First-principles data

Within r²SCAN, NbTc2Ge (Fm-3m) is found to have a formation energy of -0.3 eV per atom.

Within r²SCAN, Mo53Cu (Pm-3m) (no spin) is found to have a formation energy of 0.0 eV per atom.

PbZnCa (No. 186) was studied in r²SCAN, where its formation energy equals -0.5 eV per atom.

Sr4Hf3TiO12 (P-1) was studied in r²SCAN, where its formation energy equals -3.6 eV per atom.

CsAuSnSe3 (C2/m) was studied in r²SCAN+rVV10, where its formation energy equals -0.7 eV per atom.

Within r²SCAN, CrScO₃ (No. 161) is found to have a formation energy of -3.1 eV per atom.

Within r²SCANh, CrCd₄Ag₇Si₄S₁₆ (No. 1) is found to have a formation energy of -0.6 eV per atom.

Within r²SCAN, Au₂CaSi (No. 62) is found to have a formation energy of -0.6 eV per atom.

Within r²SCAN, La15Ni8O32 (Cm) is found to have a formation energy of -2.9 eV per atom.

Within r²SCAN+rVV10, BiO₂ (No. 15) is found to have a formation energy of -1.2 eV per atom.

Within r²SCAN, Zr₁₀Sb₇ (No. 51) (non-spin-polarized) is found to have a formation energy of -0.8 eV per atom.

Within r²SCAN, ThNi5 (P6/mmm) is found to have a formation energy of -0.4 eV per atom. When it is measured, the formation enthalpy is -209 kJ/mol (give or take 0.02, by direct synthesis calorimetry).

Within r²SCAN, Al₂Zr₃N (No. 213) is found to have a formation energy of -1.0 eV per atom.

Within r²SCAN+rVV10, CrSI (No. 59) is found to have a formation energy of -0.9 eV per atom.

β-AlCaNaF₆ was studied in r²SCAN, where its formation energy equals -3.8 eV per atom.

Within r²SCAN, L10 CuAu (P4/mmm) is found to have a formation energy of -0.1 eV per atom. As measured, it has a formation enthalpy of -18 kJ/mol (at 320 K, by liquid tin solution calorimetry).

Within optB86b-vdW, Pb₂CaO₂Br₂ (No. 62) is found to have a formation energy of -1.7 eV per atom.

Within r²SCAN+rVV10, dolomite CaMgC₂O₆ (No. 148) is found to have a formation energy of -2.4 eV per atom. In the lab, it shows a formation enthalpy of -2315 kJ/mol (dolomite, 298 K).

Within r²SCAN+rVV10, SnGa₃Ba (No. 107) is found to have a formation energy of -0.5 eV per atom.

Cu₂MoO₇Se (No. 14) was studied in r²SCAN+U+rVV10, where its formation energy equals -1.2 eV per atom.

Within HSEsol, Sc₄Cs₄SbP₇S₂₈ (No. 1) is found to have a formation energy of -1.0 eV per atom.

HgMgSi₂As₄ (No. 121) was studied in r²SCAN+rVV10, where its formation energy equals -0.1 eV per atom.

Sc₄Sr₃O₉ (No. 146) was studied in r²SCAN, where its formation energy equals -3.5 eV per atom.

Within r²SCAN, Al₃Y₂Si (No. 166) is found to have a formation energy of -0.6 eV per atom.

AgCuLi₄Ge₂ (No. 166) was studied in r²SCAN+rVV10, where its formation energy equals -0.3 eV per atom.

Ca₂PF (No. 166) was studied in r²SCAN, where its formation energy equals -2.2 eV per atom.

Within r²SCAN, Ta₂Sb₄O₁₁ (No. 2) is found to have a formation energy of -2.1 eV per atom.

Ni₈Co (No. 164) was studied in r²SCAN, where its formation energy equals 0.0 eV per atom.

Within r²SCAN, Zn₅Fe₂ (No. 166) is found to have a formation energy of 0.1 eV per atom.

Within r²SCAN+rVV10, Y₂CaTe₄ (No. 12) is found to have a formation energy of -1.8 eV per atom.

Within PBEsol, WZrSi (No. 62) is found to have a formation energy of -0.7 eV per atom.

Ta₁₁MgSi₂₄ (No. 5) was studied in r²SCAN, where its formation energy equals -0.4 eV per atom.